First-principles data

Within r2SCAN+rVV10, Mo3Ga3Si2As (space group C2) is found to have a net magnetization of 0.00 μB/atom.

Pt7Si2Bi (space group I4/mmm) was studied in r2SCAN, where its net magnetization equals 0.00 μB/atom.

Within r2SCAN, HgAgPd₄Y (space group Cmmm, no. 65) is found to have a modulus of rigidity of 45 GPa and a Young's modulus of elasticity of 122 GPa.

SrCu16Be7SnSi7Te32 (space group P-42m) was studied in HSEsol, where its volume equals 25.4 Å³/atom.

CdCu₄Th (space group F-43m, no. 216) was studied in r2SCAN, where its modulus of rigidity equals 47 GPa and its Young's modulus of elasticity equals 124 GPa.

Bi₅LaS₈ (space group Pm, no. 6) was studied in r2SCAN+rVV10, where its net magnetization equals 0.00 μB/atom.

Within r2SCAN+rVV10, Y₂LiI₃ (space group I4/mmm, no. 139) (face: (0 0 1)) is found to have a weighted surface energy γ̄ (Wulff shape) of 0.29 J m-2, a proportion of the equilibrium particle surface occupied by the dominant facet type of 57 %, a flatness of the equilibrium crystal habit of 2.93, an elongation of the equilibrium crystal shape of 1, an E_f of a 5 nm nanoparticle of -1.041 eV atom⁻¹ and a proportion of the equilibrium crystal habit covered by {001} faces of 57 %.

the SrBa₃Te₂Se₂ (01-18) surface (space group R-3m, no. 166) was studied in r2SCAN+rVV10, where its surface energy per unit area equals 0.42 J m-2.

The (0001) surface of ZnSnP2 (space group P-3m1) was studied in r2SCAN+rVV10, where its surface energy per unit area equals 0.21 J m-2.

Within HSE06, RbKCuP (space group Pnma) is found to have a calculated direct band gap of 1.74 eV and a calculated Eg^SOC of 1.74 eV.

Zr₃Y₆O₁₃Cl₂F₂ (space group R-3m, no. 166) was studied in r2SCAN+rVV10, where its crystallographic density Dx equals 5.20 g/cm3, its decomposition energy ΔEd (compound minus competing phases) equals 92 meV/atom and its energy of cohesion equals 7.08 eV atom⁻¹.

W₂TiB₄ (space group Pmma, no. 51) was studied in r2SCAN, where its volume equals 9.5 Å³/atom.

Within r2SCAN, the (0001) surface plane of FeGaO₃ (gallium iron oxide) (space group R-3, no. 148) is found to have an E_vac − E_VBM of 5.69 eV.

Within r2SCAN+rVV10, Be₆BPO₄N₄ (space group P-42m, no. 111) is found to have a ΔHf of -2.11 eV atom⁻¹.

Within r2SCAN, CaPd3 (space group P63/mmc) is found to have a crystallographic density Dx of 8.65 g/cm3, a decomposition energy ΔEd (compound minus competing phases) of 85 meV/atom, an energy of cohesion of 4.08 eV atom⁻¹ and a density of states at the Fermi energy of 0.97 per eV per atom.

Hg₇TiMg₈ (space group R3m, no. 160) was studied in r2SCAN, where its crystallographic density Dx equals 8.42 g/cm3, its decomposition energy ΔEd (compound minus competing phases) equals 49 meV/atom, its energy of cohesion equals 1.52 eV atom⁻¹ and its density of states at the Fermi energy equals 0.35 per eV per atom.

Within r2SCAN+U, PdTa12Mo11O48 (space group Fmm2) (remark: the magnetic order is undecided) is found to have a maximum atomic magnetic moment μ_max of 1.75 μ_B, a volume magnetization μ0M of 0.03 T and an energy advantage of parallel spin alignment over the best alternative arrangement of -53.3 meV per magnetic atom.

the Re₂Mo₃W₃Zr₄ (11-20) surface (space group P-6m2, no. 187) was studied in r2SCAN, where its surface energy per unit area equals 2.97 J m-2.

Within r2SCAN, the Sn₂InCuCo₂Ta₂Hf (031) surface (space group Imm2, no. 44) (spin polarization neglected) (remark: may be polar) is found to have a surface energy per unit area of 2.01 J m-2.

Y2Cu2O2(OH)SeS (space group R-3m) (element: Se) was studied in r2SCAN, initial state alone, where its site-averaged Se 3d5/2 BE (initial-state approximation) equals 53.29 eV and its site-to-site spread (max − min) of Se 3d5/2 binding energies in the initial-state approximation equals 0.00 eV.

Ru₄Ta₃Ca (space group Im-3m, no. 229) was studied in r2SCAN, where its net magnetization equals 0.00 μB/atom.

NiNb2O6 (space group P42/mnm) was studied in HSE06, where its volume equals 11.2 Å³/atom. As measured, NiNb2O6 (Pbcn) has a volume of 11.16 Å³/atom (diffraction).

Within r2SCAN+U, Li₄Fe₄V₄O₁₆H (space group P1, no. 1) (remark: the magnetic order is undecided) is found to have a maximum atomic magnetic moment μ_max of 3.42 μ_B, a volume magnetization μ0M of 0.04 T and an energy advantage of parallel spin alignment over the best alternative arrangement of -26.1 meV per magnetic atom.

Ga₄Ni₈Fe₂TiGe (space group P4/mmm, no. 123) was studied in r2SCAN, where its crystallographic density Dx equals 8.53 g/cm3, its decomposition energy ΔEd (compound minus competing phases) equals 68 meV/atom, its energy of cohesion equals 4.47 eV atom⁻¹ and its density of states at the Fermi energy equals 0.42 per eV per atom.